{"formula": "C", "sg": "Fd-3m", "case": "-1% uniaxial strain along [001]", "xc": "PBE", "remark": "without LO-TO splitting", "highest phonon wavenumber at q = 0 (without LO–TO splitting) [cm-1]": 1309, "observed": "unstrained C (diamond, Fd-3m): highest zone-centre phonon = 1332.3 cm⁻¹ (triply degenerate, only first-order mode, Raman)"}
{"formula": "NaGaF4", "sg": "Cmcm", "xc": "HSE06@PBE", "theoretical minimum direct band gap [eV]": 7.995}
{"formula": "tetragonal ScLiZr2O6", "sg": "I-42m, no. 121", "xc": "PBEsol", "hole eff. mass (directional harmonic avg.) [m₀]": 1.259}
{"formula": "tetragonal CsTiICl2", "sg": "P4/mmm, no. 123", "case": "-2.25% uniaxial strain parallel to [100]", "xc": "r2SCAN", "density of electronic states g(E) within roughly 0.2 eV on either side of the Fermi level [states/eV per atom]": 0.312, "spin polarization ratio near the Fermi energy [%]": 100, "largest local magnetic moment (spin contribution) [μB]": 1.519}
{"formula": "monoclinic Sc4AlN5", "sg": "C2/m, no. 12", "xc": "PET-MAD-S 1.6 (machine-learned potential)", "remark": "without LO-TO splitting", "highest phonon wavenumber at q = 0 (without LO–TO splitting) [cm-1]": 668}
{"formula": "trigonal LuScO3", "sg": "P3m1, no. 156", "xc": "WC", "hole eff. mass (directional harmonic avg.) [m₀]": 0.852}
{"formula": "rhombohedral Ti8C5", "sg": "R-3m, no. 166", "case": "under biaxial strain of -0.75% in the (0001) plane", "xc": "PBE", "density of electronic states g(E) within roughly 0.4 eV on either side of the Fermi level [states/eV per atom]": 0.508, "strain energy E_s [meV per atom]": 1.875, "mean in-plane stress σ_∥ (positive = tensile) [GPa]": -3.143}
{"formula": "tetragonal TaSbS8", "sg": "P422, no. 89", "xc": "PBEsol", "remark": "doubtful", "density of electronic states g(E) within roughly 0.2 eV on either side of the Fermi level [states/eV per atom]": 0.047}
{"formula": "rock-salt PbSe", "case": "under biaxial strain of -1% in the (111) plane", "xc": "GW (G0W0@LDA)", "theoretical bandgap [eV]": 0.36, "observed": "unstrained PbSe (halite, Fm-3m): band gap = 0.27 eV"}
{"formula": "hcp Mg", "sg": "P63/mmc, no. 194", "case": "pressurized to 0.5 GPa", "xc": "RPBE", "theoretical bandgap [eV]": 0.00, "observed": "Mg (hex, P63/mmc) at ambient pressure: band gap = 0 eV (a metal, no gap)"}
{"formula": "trigonal Ba2OTe", "sg": "P3m1, no. 156", "case": "pressurized to 3 GPa", "xc": "WC", "theoretical bandgap [eV]": 0.99, "observed": "Ba2OTe (P4/nmm): optical gap = 2.93 eV (for light polarised perpendicular to c, at an unstated temperature, by optical absorption, on a thin flake of a single crystal)"}
{"formula": "fluorite-type BaF2", "case": "under biaxial strain of -3% in the (110) plane", "xc": "MACE-MPA-0 (machine-learned potential)", "atomic volume [Å³ per atom]": 20.2, "observed": "unstrained BaF2 (Fm-3m): volume = 19.86 Å³/atom (diffraction)"}
{"formula": "orthorhombic Zr2TiNbC2Si2", "sg": "Pmm2, no. 25", "xc": "MACE-MPA-0 (machine-learned potential)", "atomic volume [Å³ per atom]": 15.2}
{"formula": "hexagonal HgO", "case": "+0.75% uniaxial strain parallel to [1-100]", "xc": "PBE+D3", "atomic volume [Å³ per atom]": 16.0, "observed": "unstrained HgO (Imm2): volume = 16.13 Å³/atom (diffraction)"}
{"formula": "monoclinic MgSiO3", "sg": "Cm, no. 8", "case": "under biaxial strain of -1.5% in the (100) plane", "xc": "PBE+D3", "theoretical bandgap [eV]": 1.33, "observed": "unstrained MgSiO3 (enstatite, Pbca): band gap = 8.8 eV (300 K, normal-incidence specular reflectance)"}
{"formula": "GeSc2Te4", "case": "sheet, +1.6% uniaxial strain along a shortest lattice vector", "xc": "SCAN", "ionization potential (IP) [eV]": 5.52}
{"formula": "monoclinic ZnN2H4Se", "sg": "P21, no. 4", "xc": "PBEsol", "average Se-site bond length (6 nearest neighbors) [Å]": 2.514}
{"formula": "tetragonal Sr2NbTiO6", "sg": "P4/mmm, no. 123", "case": "under biaxial strain of -3% in the (110) plane", "xc": "PBEsol", "unit cell dimension a [Å]": 3.951, "unit cell dimension c [Å]": 7.678, "ρ_calc [g/cm³]": 5.715, "mean nearest-neighbor separation [Å]": 2.090, "minimum first-shell distance around O [Å]": 1.899, "longest center-to-vertex distance in the O coordination polyhedron [Å]": 1.976}
{"formula": "tetragonal GeSi9", "sg": "I-4, no. 82", "case": "under biaxial strain of -0.8% in the (001) plane", "xc": "MACE-MPA-0 (machine-learned potential)", "atomic volume [Å³ per atom]": 20.5}
{"formula": "trigonal CaMn2SbBi", "sg": "P3m1, no. 156", "case": "+0.8% uniaxial strain parallel to [11-20]", "xc": "LDA", "net magnetic moment μ [μB/atom]": 0.00}
{"formula": "hexagonal close-packed Al", "xc": "PBE+rVV10L", "remark": "doubtful", "average v_F [10⁵ m/s]": 14.82}
{"formula": "cubic Fe13Sn3", "sg": "Pm-3m, no. 221", "case": "pressurized to 10 GPa", "xc": "PBEsol", "net magnetic moment μ [μB/atom]": 1.68}
{"formula": "Ta3CrO8", "sg": "Immm", "case": "on the lattice of V3CrO8", "xc": "LDA", "density of electronic states g(E) within roughly 0.4 eV on either side of the Fermi level [states/eV per atom]": 0.267, "spin polarization ratio near the Fermi energy [%]": -46.39, "largest local magnetic moment (spin contribution) [μB]": 2.174}
{"formula": "tetragonal Li4Na2HgPb", "sg": "P4/mmm, no. 123", "case": "under biaxial strain of +1.6% in the (001) plane", "xc": "BLYP", "density of electronic states g(E) within roughly 0.2 eV on either side of the Fermi level [states/eV per atom]": 0.431, "strain energy E_s [meV per atom]": 1.345, "mean in-plane stress σ_∥ (positive = tensile) [GPa]": 0.682}